Computed values

Q: What does HSE06 hybrid DFT give for orthorhombic SrCuO$_2$ (No. 63) ([001] axis strained uniaxially by -3.6%)?
A: The computed electronic band gap is 0.00 eV.
Experimentally, SrCuO2 (Cmcm) has an optical gap of 1.42 eV (roughly, for light polarised along the Cu–O chains, at 300 K, by optical absorption and photoreflectance, on a single crystal).

Task: estimate the PET-MAD-S 1.6 (machine-learned potential) result for monoclinic Cu$_3$AlGa$_2$Te$_6$ (No. 8) (40% unlike-species pairs, Cm ordering).
Answer: polycrystalline shear wave velocity 1.960 km s⁻¹ and elastic-constant Debye temperature T$_D$ 215.9 K

Task: estimate the HSE06 hybrid DFT result for monoclinic FePt$_2$Co$_6$ (No. 12) (remark: doubtful: it includes the strain energy of another functional's geometry).
Answer: heat of formation -0.22 eV/atom

Q: What does PET-MAD-S 1.6 (machine-learned potential) give for tetragonal La$_2$Pt$_4$InPb$_3$ (No. 115)?
A: The lowest q = 0 optical phonon frequency ν$_{opt}$ (minus sign if imaginary) is -54.37 cm⁻¹.